SrMgAg5, (100) film, about 7 Å thick, with Li for the outermost Ag
functional: BLYP
E_vac − E_F: 1.9 eV

BaIr4La8 (P-1), neutral N in an interstitial position, vs. pure elements, 26 atoms/cell
functional: BEEF-vdW
remark: doubtful: it includes the strain energy of another functional's geometry
defect formation energy: -1.6 eV

Hf2Ir6Sc3Zr (Cmmm)
functional: TPSS
remark: doubtful: it includes the strain energy of another functional's geometry
formation enthalpy: -1.0 eV atom⁻¹

AgLaNiSi2 (P4/nmm)
functional: r2SCAN
average volume per atom: 18 Å³/atom

Li2O3Zr(010) surface (Cmmm), film 9.5 angstroms in thickness
functional: HSEsol
calculated E_g: 5.3 eV
lab value: bulk Li2O3Zr (C2/c): smallest direct gap 5.5 eV (powder, UV-vis diffuse reflectance)

Sb2SnTe4 (R-3m), Sn-site Pb, 1 out of 4
functional: r2SCANh
calculated largest gap near E_F: 0.699 eV
calculated energy gap between occupied and unoccupied states: 0.699 eV

Ba3Mg3CuAu2 (P-62m)
functional: PET-OMAD-S (machine-learned potential)
formation enthalpy: -0.3 eV atom⁻¹

Co2NiPt(100) surface (I4/mmm), film 5.4 angstroms in thickness
functional: WC
calculated E_g: 0.0 eV

In3NPSb (Cm)
functional: HSEsol
electronic DOS in a window of about ±0.4 eV centered on the Fermi energy: 0.130 states/eV per atom

Ag2Cl6MnPb (R-3)
functional: PBEsol
bulk modulus B_0: 33 GPa

Pb2S3Sn (Pmmn)
functional: PET-MAD-S 1.6 (machine-learned potential)
average volume per atom: 27 Å³/atom

Co6Ni3Cu (Amm2), neutral Co vacancy (next to 7 Co, 1 Cu and 4 Ni), 30-atom cell, from the pure elements
functional: HSE06
remark: doubtful: it includes the strain energy of another functional's geometry
defect formation energy: 1.2 eV

K2YScTe8 (P422)
functional: HSE06
calculated E_g: 0.4 eV

Cl6LuNa3 (R-3)
functional: PBEsol
cell parameter a: 7.000 Å
c-axis lattice parameter: 18.12 Å
density ρ: 2.958 g/cc
avg. NN distance r_NN: 2.628 Å
shortest interatomic contact: 2.572 Å

C2Y3, (11-20) thin film, thickness ≈ 7 Å, Lu substituted for the outermost Y
functional: HSE06
remark: doubtful: this k-mesh is coarse for a metal
E_vac − E_F: 2.6 eV

Fe2GeO5(001) surface (Cmcm), film 14.2 angstroms in thickness
functional: HSE12
remark: doubtful: this k-mesh is coarse for a metal
electron affinity (EA): 5.9 eV